First-principles data

DFT-HSE06 gives Br$_{6}$K$_{2}$LiSb (No. 148) a calculated E$_{g}$ of 3.4 eV.
DFT-HSE06 gives Ca$_{2}$EuO$_{6}$Ru (No. 7) a calculated E$_{g}$ of 2.5 eV.
GW (G₀W₀@r2SCAN) gives SiSeS (P21/c) a calculated E$_{g}$ of 4.5 eV.
DFT-HSE06 gives Rb2CaNiF6 (Fm-3m) a calculated E$_{g}$ of 6.7 eV.
DFT-r2SCAN gives Y6SbS4 (Cmcm) a calculated E$_{g}$ of 0.0 eV.
DFT-HSE06 gives C$_{20}$H$_{8}$F$_{12}$N$_{2}$O$_{8}$Ru$_{2}$ (No. 2) a calculated E$_{g}$ of 1.7 eV.
DFT-HSE06 gives C$_{11}$H$_{13}$FN$_{2}$O$_{5}$ (No. 2) a calculated E$_{g}$ of 4.4 eV.
DFT-HSE06 gives BiLaOZn (No. 129) a calculated E$_{g}$ of 0.6 eV.
DFT-r2SCAN gives NiPt$_{3}$ (No. 166) a calculated E$_{g}$ of 0.0 eV.
DFT-r2SCAN gives CsK2NpO5 (Immm) a calculated E$_{g}$ of 1.4 eV.
DFT-HSE06 gives BaO$_{4}$SiZn (No. 173) a calculated E$_{g}$ of 5.5 eV.
DFT-HSE06 gives OSc (No. 194) a calculated E$_{g}$ of 0.0 eV.
r2SCAN+rVV10 predicts that F$_{6}$HgRe (No. 2) has a calculated E$_{g}$ of 0.0 eV.
DFT-r2SCAN predicts that CaO$_{4}$Te (No. 14) has a calculated E$_{g}$ of 2.4 eV.
DFT-HSE06 gives NiTe (No. 166) a calculated E$_{g}$ of 0.0 eV.
r2SCAN+U gives Na$_{3}$Ni$_{2}$O$_{6}$Os (No. 12) a calculated E$_{g}$ of 1.3 eV.
DFT-HSE06 predicts that Sr10Al2ClF25 (Fd-3m) has a calculated E$_{g}$ of 8.3 eV.
r2SCAN+rVV10 predicts that AgInGa2Cl8 (P-3) has a calculated E$_{g}$ of 3.6 eV.
DFT-HSE06 predicts that Ni3(PO4)2·8H2O (C2/m) has a calculated E$_{g}$ of 5.6 eV.
DFT-HSE06 predicts that double perovskite Cs₂NaCeCl₆ has a calculated E$_{g}$ of 4.8 eV. Measurements on Cs2NaCeCl6 (Fm-3m) find an optical gap of 3.52 eV (nanostructure, UV-vis absorption).
DFT-HSE06 gives SrGeTeO6 (P-31c) a calculated E$_{g}$ of 5.1 eV.
DFT-HSE06 predicts that Ir$_{2}$Mg (No. 12) has a calculated E$_{g}$ of 0.0 eV.
DFT-r2SCAN gives Ga$_{2}$Mg$_{3}$Zn$_{2}$ (No. 71) a calculated E$_{g}$ of 0.0 eV.
DFT-HSE06 gives ordered Hf$_{0.875}$Zr$_{0.125}$O$_{2}$ (No. 2) a calculated E$_{g}$ of 5.6 eV.
DFT-HSE06 gives ILiO$_{6}$Pd (No. 163) a calculated E$_{g}$ of 3.4 eV.
DFT-HSE06 predicts that LaN$_{4}$Y$_{3}$ (No. 13) has a calculated E$_{g}$ of 1.1 eV.
DFT-HSE06 gives Ca2PbMgTe4 (P2/m) a calculated E$_{g}$ of 2.1 eV.
DFT-HSE06 gives Mn2Se3 (P-3m1) a calculated E$_{g}$ of 0.0 eV.
DFT-HSE06 predicts that Cl$_{5}$KMg$_{2}$ (No. 63) has a calculated E$_{g}$ of 6.1 eV.
DFT-r2SCAN predicts that AgBa$_{4}$Ge$_{3}$ (No. 25) has a calculated E$_{g}$ of 0.0 eV.
DFT-HSE06 gives C10H12MnO4P (P-1) a calculated E$_{g}$ of 4.4 eV.
r2SCAN+U predicts that O$_{12}$Sr$_{4}$TaTi$_{3}$ (No. 229) has a calculated E$_{g}$ of 0.0 eV.